First-principles data

Within r2SCAN meta-GGA, PdNi₂In (P4/mmm, #123) (+2% (001) biaxial strain, out-of-plane dimension fixed) is found to have a magnetic moment of 0.21 μB per atom.
Within r2SCAN+rVV10, TaNbNiAl (F-43m) is found to have an electronic density of states near the Fermi level (within about 0.2 eV) of 1.422 states/eV per atom and an avg. Fermi velocity v_F of 2.154 10⁵ m/s.
SbSeO (I4/mmm, #139) was studied in HSE06 hybrid DFT (remark: doubtful: it includes the strain energy of another functional's geometry), where its ΔE_f equals -0.61 eV/atom.
Within HSE06 hybrid DFT, Cd₂Mg₆S₅Te₃ (P3m1, #156) is found to have a calculated energy band gap of 1.37 eV.
Within DD-r2SCANH, Ca₄As₂HBr (R3̄m, #166) is found to have a calculated E_g (direct) of 2.835 eV.
La₂Ni₄ZnGa₃ (P4̄m2, #115) (+1.2% uniaxial strain parallel to [110]) was studied in DFT (PBEsol), where its volume equals 16.9 Å³/atom.
Hg₆S₄SeTe (P3m1, #156) (-1% uniaxial strain parallel to [112̄0]) was studied in r2SCAN meta-GGA, where its volume equals 28.2 Å³/atom.
Within HSE06 hybrid DFT, Sc₂GeO₅ (C2/c, #15) (+1% uniaxial strain parallel to [010]) is found to have a calculated energy band gap of 6.14 eV.
Within r2SCAN meta-GGA, HfAgF6 (R-3) (remark: doubtful: a missing or small moment may come from starting with too little spin, or none) is found to have an electronic density of states near the Fermi level (within about 0.2 eV) of 0.978 states/eV per atom.
ZrPt6Cu (P4/mmm) (at 16 GPa) was studied in DFT (PBEsol), where its 589 nm reflectivity equals 57.94 %, its 589 nm refractive index equals 4.439, its extinction coefficient at 589 nm equals 3.555 and its extinction coefficient at 193 nm equals 1.931.
Ba5SrLa2Zn8 (I4/mmm) was studied in PET-MAD-S 1.6 (machine-learned potential), where its compression modulus equals 29 GPa.
Within r2SCAN meta-GGA, Sr₂Sn₃O₈ (C2/m, #12) is found to have a ΔE_f of -2.35 eV/atom.
yttrium(III) fluoride (P6₃/mmc, #194) was studied in DFT (PBEsol), where its directionally averaged hole effective mass (harmonic mean) equals 2.266 m0.
Ru₂AgCu₅ (P3m1, #156) was studied in r2SCAN+rVV10 (remark: doubtful: the average over energy may be far from the value at the Fermi level itself, and can even change the other way), where its electronic density of states near the Fermi level (within about 0.2 eV) equals 0.748 states/eV per atom.
Within PET-OMat-S (machine-learned potential), molybdenum monophosphide (P6₃/mmc, #194) is found to have a volume of 14.5 Å³/atom. As measured, MoP (P-6m2) has a volume of 14.35 Å³/atom (diffraction).
LaPtAlO₆ (P312, #149) was studied in OFR2, where its ΔE_f equals -2.01 eV/atom.
Hf4NbC4 (I4/m) was studied in PET-MAD-S 1.6 (machine-learned potential), where its elastic constant C44 equals 118.8 GPa, its ν (Hill average) equals 0.200, its longitudinal wave velocity of the polycrystalline aggregate equals 5.678 km s⁻¹, its transverse elastic wave velocity in the polycrystal equals 3.478 km s⁻¹ and its θ_D from the mean sound velocity equals 480.8 K.
Ag₂HgGeO₄ (Ama2, #40) was studied in DFT (PBEsol), where its ΔE_f equals -0.67 eV/atom.
Zn₅CdB₂P₂O₁₄ (P1, #1) was studied in TASK, where its electron effective mass m* equals 0.49 m0.
ScPd₆In₂ (P6̄2m, #189) was studied in DFT (PBEsol), where its frequency of the lowest Γ-point optical mode (negative values denote imaginary frequencies) equals 39.02 cm^-1.
urea phase IV (CH₄N₂O) (pressurized to 1 GPa) was studied in r2SCAN+D3(BJ) (remark: without LO-TO splitting), where its highest Γ-point phonon frequency equals 3598 cm^-1.
Within CAM-B3LYP, BaSr₂MgTe₄ (Imma, #74) (remark: doubtful: it includes the strain energy of another functional's geometry) is found to have an E_rel (reference: P2/m ordering, 46% unlike pairs) of 0.068 meV per atom.
Within rVV10, VTiMoS₆ (P3m1, #156) (lattice fixed to that of WTiMoS₆) is found to have a spin polarization near the Fermi level of -33.20 % and a maximum atom-resolved spin moment of 0.829 μB.
Within r2SCAN meta-GGA, Rb2Ag2SnSe4 (C222) is found to have an electron effective mass m* of 0.27 m0.
Within r2SCAN meta-GGA, Ta₅WV₄ (P4/mmm, #123) is found to have a compression modulus of 206 GPa.
Zr₂NbMn₂ (Immm, #71) was studied in PET-OMat-S (machine-learned potential), where its isotropic shear modulus μ (Hill approximation) equals 36.61 GPa, its aggregate Young's modulus Y (VRH) equals 100.7 GPa, its ν (Hill average) equals 0.375, its longitudinal wave velocity of the polycrystalline aggregate equals 5.023 km s⁻¹, its transverse elastic wave velocity in the polycrystal equals 2.243 km s⁻¹ and its θ_D from the mean sound velocity equals 289.8 K.
Within SCAN+rVV10, Na₂SnI₄ (Cmmm, #65) (remark: doubtful) is found to have a directionally averaged hole effective mass (harmonic mean) of 0.866 m0.
SrRhNiBiSb (P4/nmm, #129) was studied in SCAN, where its electronic density of states near the Fermi level (within about 0.2 eV) equals 0.669 states/eV per atom.
Na₂Bi₂O₂SSe (P4mm, #99) was studied in SevenNet-l3i5+D3(BJ) (machine-learned potential), where its compression modulus equals 74 GPa.
Hf₄Zr₄CN (C2/m, #12) was studied in DFT (PBEsol), where its ΔE_f equals -0.60 eV/atom.
Cu2HgSnS2Se2 (C2) was studied in PET-OMat-S (machine-learned potential), where its relative energy vs. Fmm2 ordering equals 2.249 meV per atom.
Within DFT (PBEsol), Ni12AlP3 (P4/mmm) (at 6 GPa) is found to have an electronic density of states near the Fermi level (within about 0.4 eV) of 0.718 states/eV per atom.